First-principles data

We ran HSEsol on ThTe2Se (space group P21/m) and found that its mean atomic volume is 33.1 Å³/atom.
When NbFeI6 (space group P-31m, No. 162) is calculated with r2SCAN+U+rVV10, the density ρ is 5.20 g/cm^3.
When Re2Cs2Se5 (space group R-3c, No. 167) is calculated with r2SCAN+rVV10, the E_f is -0.83 eV/atom.
When K2Te3 (space group Pmmn) is calculated with r2SCAN+rVV10, the mean atomic volume is 38.7 Å³/atom. Experimentally, K2Te3 (Pnma) has a volume of 37.70 Å³/atom (diffraction).